First-principles data

ZnNSe3 (space group C2/m) by PBE+D3(BJ) → shortest center-to-vertex distance in the Zn coordination polyhedron 2.624 angstrom, longest Zn–X distance (X = first-shell neighbor) 2.636 angstrom
Mo3N2Ti (space group Imm2, #44) by PBEsol → calculated bandgap 0.00 eV
KNbSe3 (space group R3m, #160), under 4.5 GPa by r²SCAN → lattice parameter along the a axis 7.060 angstrom, unit-cell edge length c 8.824 angstrom, density 4.825 g/cm^3, mean NN distance 2.599 angstrom, shortest center-to-vertex distance in the Nb coordination polyhedron 2.368 angstrom, longest Nb–X distance (X = first-shell neighbor) 2.368 angstrom
NTi by PBE → volume per atom 9.6 Å³/atom; vs experimental value: volume = 9.51 Å³/atom (diffraction)
Al2AsP (space group Cm, #8) by PET-OMat-S (machine-learned potential) → volume per atom 22.1 Å³/atom
MnFePtNi (space group Pmm2), +3% biaxial strain in the (010) plane by PBE (remark: doubtful) → volume per atom 13.5 Å³/atom
NSiTi (space group Pmn2_1, #31) by PBEsol → net magnetic moment μ 0.19 Bohr magnetons per atom
stannite Cu2HgSiTe4 (space group I-42m, #121), ε_biax = -2.4% in the (001) plane by MACE-MPA-0 (machine-learned potential) (remark: without LO-TO splitting) → highest Γ-point phonon frequency 328 cm-1
fergusonite O4TaY (space group C2/c, #15) by r²SCAN (remark: doubtful: it includes the strain energy of another functional's geometry) → relative total energy (P-4m2 phase taken as zero) -236.0 meV atom⁻¹
AuNa2P (space group Cmcm, #63) by PBE+D3 → calculated bandgap 0.30 eV
HfSi4WZr2 (space group Pm, #6), cell parameters taken from HfWTi2Si4 by PBE → mean NN distance 2.495 angstrom, mean Zr-site bond distance (CN = 7) 2.657 angstrom
LiNbO3-type LiO3Ta, ε_biax = +1.2% in the (11-20) plane by HSE06@PBE → calculated Eg (direct) 5.557 eV; vs experimental value: unstrained LiO3Ta (R3c): smallest direct gap = 4.9 eV (298 K)
N4O4SbTa3 (space group Cm, #8) by rSCAN (remark: doubtful) → conduction-band effective mass 0.95 m_0
PbSi5Ge5C (space group Cm) by GFN1-xTB (tight binding) → calculated bandgap 0.00 eV
zinc blende MgO by r²SCAN → volume per atom 11.9 Å³/atom; vs experimental value: MgO (Fm-3m): volume = 9.34 Å³/atom (diffraction)
O10Ta3V (space group Pm, #6) by r²SCAN (remark: doubtful) → conduction-band effective mass 2.41 m_0
InSe, ultrathin sheet, -0.5% in-plane biaxial strain by AM05 → EA 4.27 eV
Fe2NiRh (space group P4/mmm, #123) by PET-OMat-S (machine-learned potential) (remark: without LO-TO splitting) → highest Γ-point phonon frequency 242 cm-1
Al4As3Sb (space group R3m, #160) by SevenNet-0 (machine-learned potential) (remark: without LO-TO splitting) → highest Γ-point phonon frequency 328 cm-1
PdMnSb (space group I-4m2) by SCAN (remark: not the ground state; doubtful: it includes the strain energy of another functional's geometry) → formation energy per atom -0.48 eV atom⁻¹
AuCuHg2Si2 (space group F222, #22) by vdW-DF → formation energy per atom 0.32 eV atom⁻¹
MoN2W (space group Pmma, #51), ε_biax = -1.2% in the (010) plane by PBE → longest Mo–X distance (X = first-shell neighbor) 2.186 angstrom, lattice strain perpendicular to the (010) planes 0.913 %
Al2MgO6Pb (space group P4/mmm, #123) by r2SCAN+rVV10 → volume per atom 10.1 Å³/atom
GeO4Si (space group P2_1, #4), under 12 GPa by PBEsol → harmonic mean of the directional hole effective masses 1.587 m_0